According to DFT-PBEsol, intermetallic Ag3Cu3Sn2 (space group P-6m2) (remark: without LO-TO splitting) has a top zone-centre optical mode of 193 1/cm.
At the PBE+D3(BJ) level, berndtite (SnS2) (space group P-3m1) (at 3 GPa) (remark: without LO-TO splitting) shows a top zone-centre optical mode of 338 1/cm. Experiment gives SnS2 (P-3m1) at ambient pressure a highest zone-centre phonon of 339 cm⁻¹ (single crystal, room-temperature far-infrared reflectivity).
According to DFT-PBEsol, intermetallic LiPb2Sn (space group Fm-3m) (remark: without LO-TO splitting) has a top zone-centre optical mode of 166 1/cm.
According to PET-OMAD-S (machine-learned potential), CaCuO2 (space group P4/mmm) (remark: without LO-TO splitting) has a top zone-centre optical mode of 587 1/cm. In the lab, CaCuO2 (infinite-layer, P4/mmm) shows a highest zone-centre phonon of 573 cm⁻¹ (film, 300 K, infrared reflectivity).
At the DFT-PBEsol level, zinc-blende InP (-2% uniaxial strain along [111]) (remark: without LO-TO splitting) shows a top zone-centre optical mode of 302 1/cm. Experimentally, unstrained InP (zinc blende, F-43m) has a highest zone-centre phonon of 302 cm⁻¹ (confocal micro-Raman).
At the SevenNet-0 (machine-learned potential) level, CrB-type NbB (remark: without LO-TO splitting) shows a top zone-centre optical mode of 582 1/cm.
According to PET-OMAD-S (machine-learned potential), the potassium palladium bromide K2PdBr4 (space group P4/mmm) (remark: without LO-TO splitting) has a top zone-centre optical mode of 256 1/cm. In experiments on it, the highest zone-centre phonon is 260 cm⁻¹ (vibrational spectroscopy).
According to PET-OMAD-S (machine-learned potential), perovskite-type YRh3B (space group Pm-3m) (remark: without LO-TO splitting) has a top zone-centre optical mode of 529 1/cm.
According to DFT-r2SCAN, the barium mercury oxide BaHgO2 (space group R-3m) (remark: without LO-TO splitting) has a top zone-centre optical mode of 642 1/cm.
According to DFT (LDA), cubic SrF2 (space group Fm-3m) (-2.4% biaxial strain in the (001) plane, other dimensions held) (remark: without LO-TO splitting) has a top zone-centre optical mode of 337 1/cm. Experimentally, unstrained SrF2 (fluorite, Fm-3m) has a highest zone-centre phonon of 383 cm⁻¹ (300 K).
According to DFT-r2SCAN, TiNbMoRu (space group F-43m) (remark: without LO-TO splitting) has a top zone-centre optical mode of 265 1/cm.
At the MACE-MPA-0 (machine-learned potential) level, the scandium gallium yttrium nitride ScGa2YN4 (space group Cmmm) (remark: without LO-TO splitting) shows a top zone-centre optical mode of 645 1/cm.